PBEsol run on Pb2AlNbO6 [Fm-3m] finished: calculated minimum vertical band gap = 2.609 eV
PBEsol run on Ni2GeO4 [Fd-3m], -1% biaxial strain in the (001) plane finished: largest atomic spin magnetic moment = 1.560 μB, strain energy Es = 1.872 meV/atom, mean in-plane stress (negative in compression) = -3.089 GPa; vs expt.: unstrained Ni2GeO4 (spinel, Fd-3m): ordered moment 2.2 μB (for Ni, neutron diffraction)
HSE06 run on BNbO₄ [F4̄3m, No. 216] finished: lowest ω_opt(Γ) (< 0 if imaginary) = 45.00 cm^-1
r2SCAN run on In2Al3P2As3 [R3m] (remark: without LO-TO splitting) finished: highest Γ-point phonon frequency = 435 cm^-1
r2SCAN run on Cs₃SeO₄H [P4̄3m, No. 215] finished: length of lattice vector a = 6.112 Å, density = 3.948 g/cc, mean nearest-neighbour distance = 2.276 Å
r2SCAN50 run on As₄Se₅ [P2₁/m, No. 11] finished: calculated energy band gap = 4.10 eV
HSE06+D3 run on ClF [P2₁/c, No. 14], at 6 GPa finished: calculated energy band gap = 3.72 eV
HSE06 run on PbHfO3 [R3c] finished: calculated energy band gap = 4.08 eV; vs expt.: PbHfO3 (perovskite, Pbam): band gap 3.4 eV (optical measurement)